Simulation summary

β-CoH2O2, nanosheet, 1 ML; r2SCAN+rVV10; spin polarization P close to the Fermi level: -100 %; maximum local spin moment: 2.708 μ_B
C1b MnNiSb; AM05 (remark: doubtful: the average over energy may be far from the value at the Fermi level itself, and can even change the other way); spin polarization P close to the Fermi level: 63.72 %
AgCo (P-6m2, hexagonal), (11-20) slab, 9.3 Å slab; LDA (remark: doubtful); spin polarization P close to the Fermi level: -68.34 %
Cl2Fe (P42/mnm, tetragonal), (100) slab, 5.9 Å slab; GGA-PBE (remark: not the ground state); spin polarization P close to the Fermi level: -100 %; maximum local spin moment: 3.417 μ_B
MnSb2Se4 (P-1), neutral Mn vacancy (site 2 of 2), 28-atom cell; LDA (remark: not the ground state; doubtful); spin polarization P close to the Fermi level: 78.71 %
Al4CuMgO8 (F-43m, cubic); GGA-PBEsol (remark: doubtful); spin polarization P close to the Fermi level: -77.10 %
CoFeGeV (F-43m, cubic), Cr at the vanadium position, 1/8 substitution; GGA-PBE (remark: doubtful: the average over energy may be far from the value at the Fermi level itself, and can even change the other way); spin polarization P close to the Fermi level: 58.76 %
NiPd (P-6m2, hexagonal), (11-20) slab, 6.8 Å slab; GGA-PBE; spin polarization P close to the Fermi level: -76.81 %; maximum local spin moment: 0.921 μ_B
PtSiV (F-43m, cubic); LDA (remark: doubtful: the smearing may have much effect on the result); spin polarization P close to the Fermi level: 62.95 %; maximum local spin moment: 0.832 μ_B
CrMnSb2 (Pnnm, orthorhombic); GGA-PBEsol (remark: doubtful: the average over energy may be far from the value at the Fermi level itself, and can even change the other way); spin polarization P close to the Fermi level: -8.17 %
PtSeTe (P3m1, trigonal), Cr at the Pt position, 1/9 substitution; rev-vdW-DF2; spin polarization P close to the Fermi level: 4.35 %; total spin moment ms of the cell: 2.716 μ_B; maximum local spin moment: 2.712 μ_B
AlB2Fe2 MAB phase; GGA-PBEsol; spin polarization P close to the Fermi level: -5.61 %; maximum local spin moment: 1.287 μ_B [lab value: ordered moment 1.4 μB (orthorhombic AlFe2B2 type, for Fe, neutron powder diffraction)]
S2Se2VW (P-6m2, hexagonal), neutral W monovacancy, 24 atoms per supercell; PBE+D3(BJ); spin polarization P close to the Fermi level: -11.68 %; total spin moment ms of the cell: 2.456 μ_B; maximum local spin moment: 0.595 μ_B
O3-NaTiO2 (R-3m), Co substituting for Ti, 1 in 7; LAK (remark: doubtful); spin polarization P close to the Fermi level: 86.69 %; total spin moment ms of the cell: 6 μ_B; maximum local spin moment: 2.123 μ_B
TaNbCo6 (P4/mmm), Cu substituting for Co (next to 8 Co and 4 Ta), 16.7% Cu; GGA-PBEsol (remark: doubtful); spin polarization P close to the Fermi level: -16.04 %
L12 FeNi3 (Pm-3m, cubic), (111) slab, 4.0 Å slab; r²SCAN; spin polarization P close to the Fermi level: -60.39 %; maximum local spin moment: 3.175 μ_B